Simulation summary

tetragonal BCo2Ni (I-4, No. 82), (100) face, 8.4 Å thick film
functional: hybrid DFT (HSE06)
calculated electronic band gap: 0.00 eV

rhombohedral Se2TbTl (R-3m, No. 166)
functional: hybrid DFT (HSE06)
remark: doubtful
calculated electronic band gap: 1.42 eV

monoclinic Cu5Rh2 (C2/c, No. 15), (100) face, 11.4 Å thick film
functional: DFT (r2SCAN)
calculated electronic band gap: 0.00 eV

hexagonal LaRuZn (P-62m, No. 189), (10-10) face, 12.0 Å thick film
functional: hybrid DFT (HSE06)
calculated electronic band gap: 0.00 eV

monoclinic Ge4Ni3Pd (Cc, No. 9)
functional: DFT (r2SCAN)
calculated electronic band gap: 0.00 eV

tetragonal ordered InP0.4As0.6 (I-4m2, No. 119), (100) face, 4.2 Å thick film
functional: MVS
calculated electronic band gap: 2.38 eV
experiment: InP0.4As0.6 (alloy, F-43m): band gap = 0.79 eV (film, 77 K, photoluminescence)

orthorhombic AlRuZr (Cmcm, No. 63), (100) face, 6.1 Å thick film
functional: hybrid DFT (HSE06)
calculated electronic band gap: 0.00 eV

wolframite-type ScTaO4 (P2/c)
functional: hybrid DFT (HSE06)
calculated electronic band gap: 5.77 eV